First-principles data

Task: estimate the r2SCAN result for Sc3AlN4 (#215).
Answer: theoretical widest gap near the Fermi level 2.899 eV and theoretical gap between filled and empty levels 2.899 eV

Task: estimate the HSE06 result for Si.
Answer: theoretical widest gap near the Fermi level 1.282 eV and theoretical gap between filled and empty levels 1.282 eV
Experiment gives it a band gap of 1.12 eV (adamantine, 300 K).

Task: estimate the PBEsol result for GeTi2VO8 (#35).
Answer: theoretical widest gap near the Fermi level 0.772 eV and theoretical gap between filled and empty levels 0.000 eV

Q: What does PBE+D4 give for a neutral missing Al atom (site 1 of 2) in Ga2AlP3 (#156) (36-atom simulation cell) (remark: doubtful: the moment doesn't fit the electron count, so bands are partly filled on this k-mesh)?
A: The theoretical widest gap near the Fermi level is 0.906 eV and the theoretical gap between filled and empty levels is 0.000 eV.

Q: What does HSE06@PBE give for Be on the Li site in NaLiC2 (#44) (1 in every 8 substituted)?
A: The theoretical widest gap near the Fermi level is 3.161 eV, the theoretical gap between filled and empty levels is 0.614 eV, the net spin moment of the cell is 0.996 μB and the largest spin moment on one atom is 0.067 μB.

Task: estimate the r2SCAN result for BaSr2Hf3O9 (#123).
Answer: theoretical widest gap near the Fermi level 4.252 eV and theoretical gap between filled and empty levels 4.252 eV

Task: estimate the r2SCAN result for Ru4GeSi3 (#146).
Answer: theoretical widest gap near the Fermi level 0.295 eV and theoretical gap between filled and empty levels 0.295 eV

Task: estimate the PBEsol result for a neutral Al vacancy in wurtzite AlAs (P63mc) (72-atom cell).
Answer: theoretical widest gap near the Fermi level 1.451 eV and theoretical gap between filled and empty levels 0.000 eV
In experiments on undoped AlAs (cubic, F-43m), the band gap is 2.16 eV (indirect).

Q: What does HSE06 give for a neutral missing Si atom (site 1 of 2) in Ge3Si3N8 (#5) (28-atom simulation cell)?
A: The theoretical widest gap near the Fermi level is 1.734 eV, the theoretical gap between filled and empty levels is 1.514 eV, the net spin moment of the cell is 4 μB and the largest spin moment on one atom is 0.546 μB.

Task: estimate the PBE result for CdZnSSe (#25) (+2% biaxial strain in the (010) plane, {100} in the parent tetragonal cell).
Answer: theoretical widest gap near the Fermi level 0.850 eV and theoretical gap between filled and empty levels 0.850 eV
Experimentally, Cd0.5Zn0.5S0.5Se0.5 (wurtzite, P63mc) has a band gap of 2.45 eV (film, 300 K, optical transmission).

Q: What does HSE06 give for Bi on the Ge site in GeSiO4 (#14) (1 in every 8 substituted)?
A: The theoretical widest gap near the Fermi level is 1.565 eV, the theoretical gap between filled and empty levels is 1.117 eV, the net spin moment of the cell is 1 μB and the largest spin moment on one atom is 0.153 μB.

Task: estimate the PBE result for MgZn2S3 (#8).
Answer: theoretical widest gap near the Fermi level 2.240 eV and theoretical gap between filled and empty levels 2.240 eV

Q: What does PBE+D3(BJ) give for BaSnF4 (P4/nmm)?
A: The theoretical widest gap near the Fermi level is 3.510 eV and the theoretical gap between filled and empty levels is 3.510 eV.

Task: estimate the TPSS result for Pb on the In site in InAl3O6 (#146) (1 in every 4 substituted).
Answer: theoretical widest gap near the Fermi level 1.809 eV and theoretical gap between filled and empty levels 0.035 eV

Task: estimate the r2SCAN result for a neutral missing Zn atom (site 4 of 4) in CdZn4S4Se (#44) (30-atom simulation cell) (remark: doubtful: the moment doesn't fit the electron count, so bands are partly filled on this k-mesh).
Answer: theoretical widest gap near the Fermi level 1.984 eV and theoretical gap between filled and empty levels 0.000 eV

Q: What does PBE0 give for P on the C site (next to 1 Si and 3 Ti) in TiSiC2 (#186) (1 in every 16 substituted) (remark: doubtful)?
A: The theoretical widest gap near the Fermi level is 1.398 eV.

Q: What does PBE give for wurtzite AlP (#186)?
A: The theoretical widest gap near the Fermi level is 1.923 eV and the theoretical gap between filled and empty levels is 1.923 eV.
Measurements on AlP (phase not stated) find a band gap of 2.5 eV (rounded value).

Q: What does revTPSS give for a neutral O interstitial in ilmenite-type ZnTiO3 (40-atom simulation cell)?
A: The theoretical widest gap near the Fermi level is 2.914 eV and the theoretical gap between filled and empty levels is 2.914 eV.
In the lab, undoped ZnTiO3 (R-3) shows a band gap of 3.1 eV.

Task: estimate the PBE result for a neutral Ge antisite on the Sn site in SnGeO4 (#30) (24-atom simulation cell).
Answer: theoretical widest gap near the Fermi level 0.445 eV and theoretical gap between filled and empty levels 0.445 eV

Q: What does HSE06 give for a neutral missing Hf atom in HfZrO4 (#12) (36-atom simulation cell)?
A: The theoretical widest gap near the Fermi level is 2.983 eV, the theoretical gap between filled and empty levels is 0.000 eV, the net spin moment of the cell is 4 μB and the largest spin moment on one atom is 0.724 μB.

Task: estimate the PBEsol result for a neutral Ge antisite on the Hf site in scheelite-type HfGeO4 (24-atom simulation cell).
Answer: theoretical widest gap near the Fermi level 1.828 eV and theoretical gap between filled and empty levels 1.828 eV

Task: estimate the MS2 result for a neutral Si-on-Ge antisite (site 2 of 5) in Ge5Si11 (Pm) (32-atom cell).
Answer: theoretical widest gap near the Fermi level 0.693 eV and theoretical gap between filled and empty levels 0.693 eV

Task: estimate the PBE0 result for a neutral Sn antisite on the Ge site in TiSnGe2O8 (#65) (24-atom simulation cell).
Answer: theoretical widest gap near the Fermi level 4.448 eV and theoretical gap between filled and empty levels 4.448 eV

Task: estimate the HSE06 result for Te on the I site in RbNaHI (#99) (doped with 12.5% tellurium).
Answer: theoretical widest gap near the Fermi level 3.162 eV, theoretical gap between filled and empty levels 0.966 eV, net spin moment of the cell 1 μB and largest spin moment on one atom 0.436 μB